When CuBr (P6$_{3}$mc) is calculated with DFT (LDA), the computed smallest direct gap is 0.386 eV. In experiments on CuBr (F-43m), the band gap is 3.08 eV.
When Ti$_{3}$Ta$_{2}$Nb$_{3}$C$_{4}$ (P3m1) (ε$_{biax}$ = +3.6% in the (0001) plane) is calculated with DFT-r2SCAN, the volume is 14.4 Å³/atom.
We ran PW91 on LaGa$_{2}$ (P6/mmm) and found that its bulk modulus is 68 GPa.
When ordered In$_{0.5}$Ga$_{0.5}$N (P3m1) is calculated with PET-MAD-S 1.6 (machine-learned potential), the volume is 13.4 Å³/atom.
When In2Ga3AlN6 (Cm) (+3% biaxial strain in the (001) plane, other dimensions held) is calculated with DFT (LDA), the mean electron effective mass is 0.10 m_e.
We ran DFT (LDA) on CrHf$_{4}$NbN$_{6}$ (P-3m1) and found that its density of states within about 0.4 eV of the Fermi level is 0.341 states/eV per atom, its spin polarisation near the Fermi level is -7.09 % and its largest spin moment on one atom is 1.696 μB.
When Pb$_{2}$SnTiO$_{6}$ (P4/mmm) is calculated with DFT-r2SCAN (remark: doubtful: it includes the strain energy of another functional's geometry), the formation energy is -2.10 eV/atom.
When a 2D slab of SnSb$_{2}$Te$_{4}$ is calculated with PBE+SOC (remark: doubtful: the k-points may have missed a band edge, or a crossing of bands), the computed band gap is 0.45 eV.
When Fe$_{3}$SSe$_{2}$ (P4/nmm) (ε$_{biax}$ = -1.6% in the (001) plane) is calculated with rev-vdW-DF2, the volume is 17.1 Å³/atom.
We ran PET-OMAD-S (machine-learned potential) on GaAl$_{5}$N$_{4}$As$_{2}$ (P3m1) (ε$_{biax}$ = +1.5% in the (0001) plane) and found that its volume is 14.2 Å³/atom.
When HfMo2N3 (P63/mmc) (+1% biaxial strain in the (11-20) plane) is calculated with r2SCAN+rVV10, the computed band gap is 0.00 eV.
When BN (P-6m2) (-0.5% uniaxial strain parallel to [11-20]) is calculated with GFN1-xTB (tight binding), the lowest optical phonon at the zone centre (negative if imaginary) is 11.34 cm⁻¹.
We ran DFT-PBE on a sheet of Bi2Te3 and found that its ionization energy is 5.43 eV.
When ordered CdS₀.₂₅Se₀.₂₅Te₀.₅ (P3m1) (ordering with P3m1 symmetry, 30% of pairs unlike) is calculated with DFT (LDA) (remark: doubtful: it includes the strain energy of another functional's geometry), the energy relative to the P3m1 order with 20% unlike pairs is 1.346 meV/atom.
We ran PET-OMat-S (machine-learned potential) on Co₄CuS₈Zn (F-43m) and found that its formation energy is -0.47 eV/atom.
We ran rev-vdW-DF2 on CuO (P4/nmm) and found that its density of states within about 0.4 eV of the Fermi level is 0.496 states/eV per atom.
We ran DFT-PBE on PbTe (Pm-3m) and found that its density of states within about 0.2 eV of the Fermi level is 0.594 states/eV per atom and its mean Fermi velocity is 5.926 10⁵ m/s.
When Ca2SbPO6 (Fm-3m) (at 4 GPa) is calculated with MACE-MPA-0 (machine-learned potential) (remark: without LO-TO splitting), the highest zone-center phonon frequency is 838 cm-1.
We ran vdW-DF on WS$_{2}$ (Pa-3) (P = 3 GPa) and found that its volume is 17.6 Å³/atom. When WS2 (R3m) at ambient pressure is measured, the volume is 17.74 Å³/atom (diffraction).
When ω-Ta (P6/mmm) is calculated with PET-OMat-S (machine-learned potential), the lowest optical phonon at the zone centre (negative if imaginary) is -104.7 cm⁻¹.
When NbMoV$_{2}$O$_{8}$ (Pmmm) (ε$_{biax}$ = +1.6% in the (001) plane) is calculated with DFT-PBE, the longest distance from Nb to its first shell of neighbours is 2.009 Å and the strain normal to the (001) plane is -0.704 %.
We ran PET-OMat-S (machine-learned potential) on GeSc$_{2}$S$_{2}$Te$_{2}$ (I-4m2) and found that its formation energy is -0.96 eV/atom.
We ran DFT-PBEsol on LaFeO$_{3}$ (R-3c) (R3c symmetry prior to optimization) and found that its formation energy is -2.50 eV/atom. Experimentally, LaFeO3 (Pnma) has a formation enthalpy of -1351 kJ/mol (compiled experimental thermochemistry).
We ran LAK on PbAl2HfO6 (I-42m) (remark: doubtful: it includes the strain energy of another functional's geometry) and found that its formation energy is -2.87 eV/atom.